crystal & symmetry & method & volume [Å³ per atom] & experiment \\
\hline
Ga$_2$RhMg$_3$ & Immm & r²SCAN & 17.9 & - \\
orthorhombic SiS2 & Ibam & optPBE-vdW & 25.5 & volume 24.96 Å³/atom (diffraction) \\
La$_2$SeSF$_2$ & Imm2 & vdW-DF2 & 22.2 & - \\
ZrSe$_5$ & Cmcm & optB88-vdW & 27.1 & - \\
Zn$_4$Sb$_2$IBr & I$\bar{4}$ & LDA & 27.8 & - \\
Pd3Cd2 & I4/mmm & PET-OMat-S (machine-learned potential) & 17.1 & - \\
Mg$_2$SrP$_2$O$_8$ & P$\bar{3}$ & HSE & 14.4 & - \\
Pb$_3$SnCs$_4$Sb$_4$ & P3m1 & PET-MAD-S 1.6 (machine-learned potential) & 42.8 & - \\